Simulation summary

[PBEsol] Ga2InN3 [Imm2]: lattice constant a = 3.278 Å, b lattice parameter = 9.879 Å, cell parameter along the c axis = 4.669 Å, ρ_calc = 6.509 g/cm³, mean nearest-neighbour distance = 1.976 Å, shortest In–neighbor distance in the first coordination shell = 2.126 Å
[r²SCAN] SrCaPt3Zn [R3m], at 20 GPa: lattice constant a = 5.402 Å, cell parameter along the c axis = 11.97 Å, ρ_calc = 12.82 g/cm³, mean nearest-neighbour distance = 2.670 Å, shortest Pt–neighbor distance in the first coordination shell = 2.530 Å, longest Pt bond length in the first coordination shell = 3.090 Å
[r²SCAN] In3Ni2 [P-3m1], under biaxial strain of -1% in the (11-20) plane: lattice constant a = 4.351 Å, cell parameter along the c axis = 5.257 Å, ρ_calc = 8.818 g/cm³, mean nearest-neighbour distance = 2.606 Å, shortest In–neighbor distance in the first coordination shell = 2.603 Å, longest In bond length in the first coordination shell = 3.149 Å [measured: unstrained In3Ni2 (P-3m1): a = 4.387, c = 5.295 Å (diffraction)]
[r²SCAN] GaInO4Zn [R3m], under biaxial strain of -2% in the (0001) plane: lattice constant a = 3.253 Å, cell parameter along the c axis = 26.29 Å, ρ_calc = 6.492 g/cm³, mean nearest-neighbour distance = 1.976 Å, shortest Zn–neighbor distance in the first coordination shell = 1.970 Å, longest Zn bond length in the first coordination shell = 1.978 Å [measured: GaInO4Zn (R-3m): density 6.1 g/cm³ (single crystal, epitaxial film, X-ray reflectivity)]
[HSE06] LiNbO6Sc2 [R3]: lattice constant a = 5.272 Å, cell parameter along the c axis = 14.41 Å, ρ_calc = 4.105 g/cm³, mean nearest-neighbour distance = 1.976 Å, shortest O–neighbor distance in the first coordination shell = 1.902 Å, longest O bond length in the first coordination shell = 2.203 Å
[r²SCAN] HgTe [F-43m], +2% uniaxial deformation along [111]: lattice constant a = 6.593 Å, ρ_calc = 7.608 g/cm³, mean nearest-neighbour distance = 2.853 Å, shortest Hg–neighbor distance in the first coordination shell = 2.853 Å, longest Hg bond length in the first coordination shell = 2.863 Å, mean transverse normal strain = -0.560 % [measured: unstrained HgTe (F-43m): density 8.17 g/cm³; unstrained HgTe (sphalerite, F-43m): a = 6.46 Å (298 K)]
[r²SCAN] O6SrTa2 [P4/mmm]: lattice constant a = 3.939 Å, cell parameter along the c axis = 7.981 Å, ρ_calc = 7.315 g/cm³, mean nearest-neighbour distance = 2.050 Å, shortest Ta–X distance (X any atom) = 1.912 Å
[r²SCAN] Ti3VC2Ge2 [P3m1]: lattice constant a = 3.059 Å, cell parameter along the c axis = 12.71 Å, ρ_calc = 5.865 g/cm³, mean nearest-neighbour distance = 2.241 Å
[r²SCAN] PdSi3Sr [I4mm]: lattice constant a = 4.312 Å, cell parameter along the c axis = 10.00 Å, ρ_calc = 4.969 g/cm³, mean nearest-neighbour distance = 2.611 Å [measured: a = 4.296 Å (X-ray powder diffraction)]
[r²SCAN] Ir2MgSn2 [P-3m1], under biaxial strain of -1.5% in the (11-20) plane: lattice constant a = 4.436 Å, cell parameter along the c axis = 5.352 Å, ρ_calc = 11.59 g/cm³, mean nearest-neighbour distance = 2.654 Å, shortest Sn–neighbor distance in the first coordination shell = 2.640 Å, longest Sn bond length in the first coordination shell = 2.733 Å
[r²SCAN] NRuTa [P4/nmm]: lattice constant a = 3.005 Å, cell parameter along the c axis = 7.937 Å, ρ_calc = 13.72 g/cm³, mean nearest-neighbour distance = 2.134 Å, average distance between each Ru atom and its closest neighbour = 2.121 Å
[r²SCAN] Ca2CuLa [P4mm]: lattice constant a = 3.654 Å, cell parameter along the c axis = 9.715 Å, ρ_calc = 3.619 g/cm³, mean nearest-neighbour distance = 3.233 Å